{"formula": "Li₃Sc₃Ag₃Al₂Ga", "sg": "Imm2, orthorhombic", "case": "biaxially strained by -0.5% in the (001) plane", "xc": "PET-MAD-S 1.6 (machine-learned potential)", "lowest optical-branch frequency at the BZ center (negative for an imaginary mode) [cm⁻¹]": 61.05}
{"formula": "polar orthorhombic ZrO₂", "case": "biaxially strained by +1% in the (010) plane", "xc": "TASK", "calculated band gap [eV]": 5.01, "expt.": "unstrained ZrO2 (P21/c): band gap 5.3 eV"}
{"formula": "In₄GaP₅", "sg": "R3m, rhombohedral", "xc": "PBEsol", "electron effective mass m* [mₑ]": 0.06}
{"formula": "BSb", "sg": "P4₂/mnm, tetragonal", "xc": "HSE06", "calculated minimum direct energy gap [eV]": 1.341}
{"formula": "BaZrP₂", "sg": "R3̄m, rhombohedral", "xc": "PET-OMAD-S (machine-learned potential)", "formation energy from the elements [eV per atom]": -1.17}
{"formula": "BaCaSi", "sg": "Pnma", "xc": "PBEsol", "remark": "without LO-TO splitting", "highest phonon wavenumber at q = 0 (without LO–TO splitting) [cm⁻¹]": 226}
{"formula": "MoCuZn", "sg": "P4mm, tetragonal", "xc": "MS1", "formation energy from the elements [eV per atom]": 0.11}
{"formula": "L12 Ni3Co", "sg": "Pm-3m", "xc": "r2SCAN+SOC", "mean density of states in a window of roughly ±0.2 eV centred on E_F [states/eV per atom]": 1.413, "highest spin moment of any atom [μB]": 1.988, "largest absolute orbital contribution to an atom's magnetic moment [μB]": 0.110, "expt.": "Ni3Co (Fm-3m): ordered moment 1.9 μB (for Co, neutron diffraction)"}
{"formula": "Al₄BNPAs₃", "sg": "Cm, monoclinic", "xc": "r2SCAN+SOC", "calculated band gap [eV]": 0.20}
{"formula": "Li₂Ta₂SeS₃", "sg": "P3m1, trigonal", "case": "-0.75% [11̄00] uniaxial strain", "xc": "PBEsol", "remark": "without LO-TO splitting", "highest phonon wavenumber at q = 0 (without LO–TO splitting) [cm⁻¹]": 452}
{"formula": "Al₃GaP₂As₂", "sg": "Amm2, orthorhombic", "case": "-0.8% [100] uniaxial strain", "xc": "GFN1-xTB (tight binding)", "average volume per atom [Å^3/atom]": 21.7}
{"formula": "Ti₂Ru₃Al", "sg": "P4/mmm, tetragonal", "case": "biaxially strained by +3.6% in the (001) plane", "xc": "AM05", "mean density of states in a window of roughly ±0.2 eV centred on E_F [states/eV per atom]": 0.485, "energy relative to the unstrained structure [meV/atom]": 46.63, "mean in-plane stress σ_∥ (positive = tensile) [GPa]": 14.68}
{"formula": "MnGaSi", "sg": "I4/mmm, tetragonal", "xc": "r2SCAN", "mean density of states in a window of roughly ±0.2 eV centred on E_F [states/eV per atom]": 0.458}
{"formula": "SrBi₂O₄", "sg": "C2/m, monoclinic", "case": "+1% [001] uniaxial strain", "xc": "r2SCAN+D3(BJ)", "lowest optical-branch frequency at the BZ center (negative for an imaginary mode) [cm⁻¹]": 34.71}
{"formula": "Mn₂NiPt₉", "sg": "P3̄m1, trigonal", "case": "+2.4% biaxial strain parallel to (0001), zero out-of-plane strain", "xc": "PBEsol", "net magnetic moment μ [μB per atom]": 0.80}
{"formula": "Sr4SnP", "sg": "P4/mmm", "xc": "HSE12+SOC", "mean density of states in a window of roughly ±0.2 eV centred on E_F [states/eV per atom]": 0.353}
{"formula": "GaB2As3", "sg": "Imm2", "xc": "PET-OMAD-S (machine-learned potential)", "average volume per atom [Å^3/atom]": 16.2}
{"formula": "Zr4CN", "sg": "Cmmm", "case": "+2% biaxial strain in the (010) plane, other dimensions held", "xc": "HSE06", "remark": "without LO-TO splitting", "highest phonon wavenumber at q = 0 (without LO–TO splitting) [cm⁻¹]": 588}
{"formula": "Pb2SnS2Te", "sg": "P-3m1", "case": "+2.4% uniaxial strain along [0001]", "xc": "r2SCAN", "average volume per atom [Å^3/atom]": 28.7}
{"formula": "Sr₂MgBi₂", "sg": "Cmc2₁, orthorhombic", "xc": "r2SCAN0", "calculated minimum direct energy gap [eV]": 1.884}
{"formula": "SrPdPt₂O₆", "sg": "Cmmm, orthorhombic", "xc": "SevenNet-0 (machine-learned potential)", "remark": "without LO-TO splitting", "highest phonon wavenumber at q = 0 (without LO–TO splitting) [cm⁻¹]": 634}
{"formula": "CsHBrI", "sg": "Pm", "xc": "PBEsol", "electron effective mass m* [mₑ]": 0.34}
{"formula": "Ga3BP3Sb", "sg": "Amm2", "case": "on the lattice of Al3BP3Sb", "xc": "AK13", "ε_∞ (isotropic average)": 9.652, "n_avg (long-wavelength limit, mean over directions)": 3.107}
{"formula": "PdAuCuZn", "sg": "Pmmm", "xc": "SevenNet-l3i5 (machine-learned potential)", "lowest optical-branch frequency at the BZ center (negative for an imaginary mode) [cm⁻¹]": 79.96}